Calculated properties

| Compound | Symmetry | System | Method | Remark | Result | expt. |
|---|---|---|---|---|---|---|
| Ba<sub>2</sub>BiTaO<sub>6</sub> | R-3 | Cr substituting for Ta, site fraction 1/4 | HSE06 | doubtful | calculated largest energy gap near the Fermi level 0.917 eV | Ba2BiTaO6 (R-3): band gap = 3.2 eV (film, 40 nm, optical absorption) |
| orthorhombic LaInO3 | Pnma | H substituting for O (3-fold site), 1 in 24 | r2SCAN | - | calculated largest energy gap near the Fermi level 3.600 eV; calculated E<sub>gap</sub> (HOMO-LUMO) 0.000 eV | - |
| Al<sub>3</sub>As<sub>2</sub>Sb | Pmn2<sub>1</sub> | Zn substituting for Al (next to 4 As), dopant: Zn, 8.33% | rVV10 | - | calculated largest energy gap near the Fermi level 0.699 eV; calculated E<sub>gap</sub> (HOMO-LUMO) 0.000 eV | - |
| Zn2Cr3GaSe8 | R-3m | neutral Ga-on-Cr antisite, 28-atom cell | HSE06 | not the ground state | calculated largest energy gap near the Fermi level 1.075 eV; calculated E<sub>gap</sub> (HOMO-LUMO) 1.075 eV; total spin magnetic moment of the cell 15 Bohr magnetons; largest local spin magnetic moment μ<sub>spin</sub> 3.126 Bohr magnetons | - |